DFT results

Nb2TeBr3 (P-1) was studied in r2SCAN+D4, where its volume equals 26.2 Å³ per atom.
Si37C35 (P3m1) was studied in r2SCANh, where its volume equals 10.5 Å³ per atom.
La4HfN5 (R-3m) was studied in r2SCAN meta-GGA, where its volume equals 16.8 Å³ per atom.
Within r2SCAN+rVV10, Ni2CrTh4N7 (Immm) is found to have a volume of 13.4 Å³ per atom.
Within r2SCAN meta-GGA, BaUPt2 (Pmmn) is found to have a volume of 26.5 Å³ per atom.
As measured, ZnBr2 (I41/acd) has a volume of 29.42 Å³/atom (diffraction). zinc bromide (R-3m) was studied in r2SCAN+rVV10, where its volume equals 25.0 Å³ per atom.
Sr2Ho3Ir4Ge10 (P4/mbm) was studied in r2SCAN meta-GGA, where its volume equals 19.8 Å³ per atom.
AgHg2 (P63/mmc) was studied in r2SCAN+rVV10, where its volume equals 20.8 Å³ per atom.